Computed values

In experiments on Cr1 Na1 Se2 (R-3m) at ambient pressure, the saturation moment per atom is 0.75 μB (single crystal, in a saturating field, 2 K, SQUID magnetometry). Calculations on Cr1 Na1 Se2 (space group #12) (under 1 GPa) with PBEsol (remark: not the ground state) yield a net magnetic moment of 0.00 μB/atom.

With PBEsol, we obtain for C2 Ta1 W1 (space group #123) a bulk modulus of 367 GPa.

Calculations on YInGa2O6 (space group P-3m1) with r2SCAN yield an elastic constant C13 of 148.7 GPa, an elastic constant C33 of 274.7 GPa, an elastic constant C44 of 106.9 GPa, a Poisson's ratio (Hill average) of 0.315, a longitudinal speed of sound in a polycrystal of 6.942 km/s and a transverse speed of sound in a polycrystal of 3.606 km/s.

With PET-MAD-S 1.6 (machine-learned potential), we obtain for Au1 Na1 O8 Re2 (space group #82) a volume of 14.1 Å³/atom.

With PBE, we obtain for Li3SbO4 (space group Pmn21) a hole mass (harmonic mean over directions) of 1.216 m_e.

Calculations on As4 Nb5 (space group #87) with AM05 yield a density of states within about 0.2 eV of the Fermi level of 0.392 states/eV per atom.

Calculations on C2 Si1 Ti1 (space group #156) (ε$_{biax}$ = -1% in the (0001) plane) with LDA (remark: without LO-TO splitting) yield a highest zone-center phonon frequency of 740 cm-1.

With PBE, we obtain for La1 Mn1 O4 Y1 (space group #107) a formation energy of -2.71 eV/atom.